| Formula | Symmetry | Case | Functional | Remark | Result | experiment |
|---|---|---|---|---|---|---|
| wurtzite CdTe | P63mc | -1% uniaxial strain along [0001] | PBE+D3(BJ) | - | E_strain 0.544 meV per atom; axial stress under uniaxial loading (tensile positive) -0.496 GPa | - |
| TiCo2Al | P4/mmm | - | PBE | without LO-TO splitting | top zone-centre optical mode 385 cm-1 | - |
| MgCdSn2O6 | R3 | at a pressure of 8 GPa | PBE | - | electron effective mass m* 0.24 mₑ | - |
| silver aluminum ditelluride | R3m | - | MACE-MPA-0 (machine-learned potential) | - | C44 7.76 GPa; Poisson's ratio (Hill) 0.387; longitudinal sound speed in the polycrystalline material 3.040 km s⁻¹; transverse sound velocity vt of the polycrystalline aggregate 1.306 km s⁻¹; Debye temperature from elastic wave velocities 138.4 K | - |
| Li2Co3SbO8 | R-3m | - | PBEsol | - | cell volume per atom 10 Å^3/atom | - |
| MoCo | Pm-3m | - | r2SCAN | - | E_form 0.2 eV per atom | - |
| Pt2Ni2GeSi3 | Pm | - | PBE+rVV10L | doubtful: it includes the strain energy of another functional's geometry | E_form -0.5 eV per atom | - |
| ScAl3O6 | P-3m1 | at a pressure of 12 GPa | TPSS | - | mh* (harmonic average over directions) 0.816 mₑ | - |
| YGe2NbO8 | I-4 | +2% uniaxial deformation along [100], cell otherwise fixed | PBEsol | - | nearest-neighbor distance averaged over all atoms 1.851 Å; shortest O–neighbor distance in the first coordination shell 1.784 Å; d_max from O to its first coordination shell 1.800 Å | - |
| Ge9Si | I-4m2 | (001) plane strained biaxially by -1.2% | r2SCAN | - | unit cell dimension a 3.951 Å; unit cell dimension c 28.38 Å; theoretical density 5.111 g/cm³; nearest-neighbor distance averaged over all atoms 2.428 Å; shortest Si–neighbor distance in the first coordination shell 2.404 Å; d_max from Si to its first coordination shell 2.404 Å | - |
| Mg2Zn4SSe5 | P3m1 | (0001) plane strained biaxially by -0.8% | LDA | - | E_strain 1.050 meV per atom; mean in-plane normal stress in the tension-positive convention -0.930 GPa | - |
| wurtzite SiGe | P63mc | - | r2SCAN | - | theoretical minimum vertical band gap 0.760 eV | - |
| Sc2BiFeO6 | Cm | - | PET-OMat-S (machine-learned potential) | - | cell volume per atom 18 Å^3/atom | - |
| Ga4PAs3 | Amm2 | - | LDA+SOC | - | theoretical minimum vertical band gap 0.520 eV | Ga4PAs3 (alloy, F-43m): band gap 1.72 eV (film, photoluminescence) |
| CoPt2NiSi2 | R3m | - | SCAN | doubtful: it includes the strain energy of another functional's geometry | E_form -0.2 eV per atom | - |
| Ti4VCN4 | Immm | - | GFN1-xTB (tight binding) | - | isotropic shear modulus μ (Hill approximation) 113.3 GPa; VRH-averaged elastic modulus E 295.3 GPa; Poisson's ratio (Hill) 0.303; longitudinal sound speed in the polycrystalline material 8.235 km s⁻¹; transverse sound velocity vt of the polycrystalline aggregate 4.381 km s⁻¹; Debye temperature from elastic wave velocities 707.8 K | - |
| wurtzite InN | P63mc | - | HSE06 | - | theoretical VBM–CBM gap 0.6 eV | band gap 0.7 eV (300 K, direct) |
| bcc columbium | - | - | PBE | - | theoretical density 8.537 g/cm³; nearest-neighbor distance averaged over all atoms 2.863 Å; unit cell dimension a 3.306 Å; mean distance between the niobium site and the 8 closest atoms 2.863 Å | density 8.57 g/cm³ (at STP), a = 3.3 Å (293 K, X-ray diffraction) |
| NaCl-type holmium monophosphide | - | - | r2SCAN | not the ground state | theoretical VBM–CBM gap 0.0 eV | - |
| Cu | Fm-3m | - | r2SCAN | - | cell volume per atom 12 Å^3/atom | volume 11.81 Å³/atom (diffraction) |
| beta-NaFeO2-type zinc germanium dinitride | - | (001) plane strained biaxially by -2% | PBE | - | cell volume per atom 11 Å^3/atom | unstrained ZnGeN2 (Pna21): volume 11.40 Å³/atom (diffraction) |
| RbYOTe | Pmm2 | - | PBEsol | - | lowest ω_opt(Γ) (< 0 if imaginary) 49.55 cm-1 | - |
| rutile germanium(IV) oxide | P42/mnm | +2% uniaxial deformation along [001], cell otherwise fixed | GW (G₀W₀@PBE) | - | theoretical minimum vertical band gap 2.842 eV | unstrained GeO2 (rutile, P42/mnm): band gap 4.68 eV |
| La2ScAlO6 | R-3 | - | PBEsol | doubtful: it includes the strain energy of another functional's geometry | E_form -3.6 eV per atom | - |
| TiWRu2 | P4/mmm | - | PBEsol | - | theoretical density 12.58 g/cm³; nearest-neighbor distance averaged over all atoms 2.623 Å; unit cell dimension a 2.955 Å; unit cell dimension c 6.558 Å; mean distance between the tungsten site and the 14 closest atoms 2.870 Å | - |
| Ga2PAs | P3m1 | - | PBEsol+D3(BJ) | - | lowest ω_opt(Γ) (< 0 if imaginary) 58.39 cm-1 | - |
| ZrO2 | P42/nmc | +1.5% biaxial strain in the (110) plane | rigid-ion Morse (force field) | doubtful | cell volume per atom 11 Å^3/atom | unstrained ZrO2 (P42/nmc): volume 11.13 Å³/atom (diffraction) |
| RbKAl2Br8 | Cmmm | - | SevenNet-0 (machine-learned potential) | without LO-TO splitting | top zone-centre optical mode 370 cm-1 | - |
| NbWMo2S8 | P3m1 | +0.75% uniaxial strain along [1-100] | PBE+D3(BJ) | doubtful | electronic DOS in a window of about ±0.4 eV centered on the Fermi energy 0.187 states/eV per atom | - |
| Th2PdAu3 | P-6m2 | - | r2SCAN | - | cell volume per atom 22 Å^3/atom | - |
| WMoCo6 | P-6m2 | -2% uniaxial strain along [0001] | PET-OMat-S (machine-learned potential) | - | cell volume per atom 11 Å^3/atom | - |
| Ta2VN3 | P-6m2 | - | PBE | doubtful | electronic DOS in a window of about ±0.2 eV centered on the Fermi energy 0.073 states/eV per atom | - |